## CuAu-I-type PtMn, uniaxially strained by -1.6% along [001]
LDA (VWN) results
magnetic moment: 0.00 Bohr magnetons per atom

## K2H2S (C2/c)
DFT (LDA) results
lowest ω_opt(Γ) (< 0 if imaginary): -41.46 cm⁻¹

## hexagonal Al2O3 (alumina) (P63/mmc)
r2SCAN0 results
calculated minimum direct band gap: 7.480 eV
lab value: Al2O3 (R-3c): band gap = 8.8 eV

## rhombohedral Ba4N2FI (R-3m)
DFT-HSE06 results
calculated band gap Eg: 1.95 eV

## rhombohedral Ba2SrWO6 (R-3)
DFT (LDA) results
calculated band gap Eg: 3.05 eV

## orthorhombic KLi2F3 (Immm)
DFT-HSE06 results
incompressibility: 51 GPa

## MnPdO4 (P-1)
vdW-DF-cx results
calculated band gap Eg: 0.77 eV

## tetragonal KZn4P2As (P4/mmm)
PBEsol+SOC results
remark: doubtful: the gap is so narrow that the bands may be inverted
average electron effective mass: 0.21 mₑ

## tetragonal Al2Te3 (aluminum telluride) (I41md)
PET-OMAD-S (machine-learned potential) results
ΔHf: -0.36 eV/atom
lab value: Al2Te3 (phase not stated): formation enthalpy = -78 kcal/mol, or -0.676 eV/atom (298 K, combustion microbomb calorimetry)

## tetragonal LiCuAl2Se4 (I-4)
DFT-HSE06 results
ΔHf: -1.02 eV/atom

## rhombohedral SrCu (R-3m)
MS1 results
remark: doubtful
Fermi-surface average of vF: 4.690 10⁵ m/s

## tetragonal CuAuZnSiSe4 (I-4)
DFT-PBEsol results
remark: without LO-TO splitting
top zone-centre optical mode: 368 cm⁻¹

## MoCr7 (I4/mmm), +1% biaxial strain in the (001) plane
SCAN+rVV10 results
density of states within about 0.2 eV of the Fermi energy: 0.609 states/eV per atom
total energy per atom referenced to zero strain: 4.269 meV atom⁻¹
mean in-plane stress σ∥ (positive = tensile): 5.830 GPa

## cubic ordered Zn0.25Hg0.75Te (P-43m)
SG4 results
remark: without LO-TO splitting
top zone-centre optical mode: 167 cm⁻¹

## B1 lithium fluoride, ε_biax = +1.6% in the (110) plane
DFT-HSE06 results
calculated minimum direct band gap: 11.19 eV
lab value: unstrained LiF (NaCl structure, Fm-3m): band gap = 13.6 eV

## tetragonal Cd2SbI (I-42d)
DFT-PBEsol results
ΔHf: -0.25 eV/atom